According to Boltzmann equation in PET-OMat, on a structure that the potential relaxed and DFT didn't, calcite-type FeBO3 (R-3c, rhombohedral) (temperature: 300) has an average fractional linewidth Γ/ω at T = 300 K from the phonon BTE with an ML potential of 0.99 %, a coherence (tunnelling) conductivity normalised to total κL at 300 K (BTE, MLIP force constants) of 2.30 %, a fractional four-phonon scattering rate Γ4/Γ_tot of heat-carrying phonons at 300 K from the Boltzmann transport equation (BTE) using an ML interatomic potential of 4.2 % and a Λ50 at 300 K (phonon BTE, MLIP) of 29.5 nm.

At the r2SCAN meta-GGA level, Mg9GaO8 (P-3m1) shows a bulk modulus of 144 GPa.

According to r2SCAN+rVV10, a (001) slab of PrBr2 (I4/mmm, tetragonal) has an E_vac − EF of 4.0 eV.

According to r2SCAN+rVV10, the (01-14) surface of Ca3La3Bi2Te4 (P-3m1) has a specific surface energy of 0.5 J/m^2.

According to r2SCAN meta-GGA, a (021) slab of scrutinyite-type SnO2 has a specific surface energy of 1.6 J/m^2.

According to r2SCAN meta-GGA, the (10-4) surface of Sc4Ti3O12 (P-1) has a specific surface energy of 0.9 J/m^2.

According to r2SCAN meta-GGA, a (10-11) slab of ReB3 (P63/mmc, hexagonal) has an E_vac − EF of 5.3 eV.

According to r2SCAN meta-GGA, Ca4ZrN3 (P21/m, monoclinic) (wavelength: 633, thickness: 10) has an a* of 2, a CIELAB yellow-blue coordinate b* of -7, a CIELAB chroma of 8, a solar absorptivity of a planar surface of 63 %, a visible light transmittance of a film 10 nm thick of 65 % and a width of the hyperbolic energy window of 0.93 eV.

According to HSE06 hybrid DFT, Nb2O5 (C2, monoclinic) has a calculated direct gap Eg^dir of 3.90 eV and a calculated band gap including spin-orbit coupling of 3.28 eV. In the lab, Nb2O5 (orthorhombic T-phase, Pbam) shows a band gap of 3.42 eV (powder, UV-vis spectroscopy). In the lab, Nb2O5 (phase not stated) shows a band gap of 3.4 eV (approximate).

At the r2SCAN meta-GGA level, a (10-13) slab of Ti2SiC MAX phase shows a specific surface energy of 2.4 J/m^2.

According to r2SCAN meta-GGA, AlB2-type BaGa2 (P6/mmm, hexagonal) (spin-orbit: if heavy) has a line resistivity at 8 nm linewidth and 300 K (square cross-section, r2SCAN with any spin-orbit coupling correction) of 81.6 μΩ-cm.

At the HSE06 hybrid DFT level, GaSiCN (P3m1, trigonal) shows a calculated VBM–CBM gap of 4.1 eV.

According to r2SCAN meta-GGA, Sr2PbTiO6 (P21/c, monoclinic) has a modulus of rigidity of 77 GPa and a Young modulus of 198 GPa.

According to r2SCAN meta-GGA, Th4CSe3 (R-3m, rhombohedral) has a crystal density of 9.98 g/cm³, a decomposition energy ΔEd (compound minus competing phases) of 28 meV per atom, a cohesive energy of the solid of 6.34 eV atom⁻¹ and a D(EF) of 0.59 per eV per atom.

According to r2SCAN meta-GGA, MoCoB (Pnma) has a bulk modulus of 329 GPa.

According to r2SCAN meta-GGA, Zn3GaAl5 (P3m1, trigonal) has a crystal density of 4.74 g/cm³, a decomposition energy ΔEd (compound minus competing phases) of 34 meV per atom, a cohesive energy of the solid of 2.77 eV atom⁻¹ and a D(EF) of 0.33 per eV per atom.

According to r2SCAN meta-GGA, a (110) slab of LaPrFeN2 (Pnma, orthorhombic) has an E_vac − EF of 2.7 eV.

At the r2SCAN+U level, Ca2CrVO6 (P21/c, monoclinic) shows a modulus of rigidity of 107 GPa and a Young modulus of 272 GPa.

At the HSE06 hybrid DFT level, Pd2Ga2O7 (C2/m, monoclinic) shows a calculated direct gap Eg^dir of 3.23 eV.

According to r2SCAN meta-GGA, LiAlTi2O6 (R3, rhombohedral) has an atomic volume of 10 Å³/atom.

According to r2SCAN meta-GGA, CsCuGeSe3 (P2221, orthorhombic) has a LTC in the direction of easiest heat flow at 300 K from the phonon Boltzmann equation at the r2SCAN level of 1.53 W m-1 K-1.

According to r2SCAN meta-GGA, Sr3CaAl2Ir2SbAsO6 (Pc, monoclinic) (non-spin-polarized) has a crystal density of 6.78 g/cm³, a cohesive energy of the solid of 5.57 eV atom⁻¹ and a D(EF) of 0.168 per eV per atom.

At the r2SCAN meta-GGA level, BaIr2Si2 (P21/c) shows a crystal density of 9.33 g/cm³, a decomposition energy ΔEd (compound minus competing phases) of -125 meV per atom, a cohesive energy of the solid of 6.08 eV atom⁻¹ and a D(EF) of 0.31 per eV per atom.

According to G0W0@r2SCAN, Ga5Bi2 (R-3m) (start: r²SCAN) has a G0W0 electron lifetime at 2 eV of 9.5 fs, an inelastic mean free path of electrons at 2 eV from one-shot GW of 9.8 nm, a G0W0 quasiparticle lifetime of holes 2 eV below the Fermi level of 8.0 fs, an inelastic scattering length of holes at 2 eV in the G0W0 approximation of 7.8 nm and an inelastic mean free path of electrons at 5 eV from one-shot GW of 1.9 nm.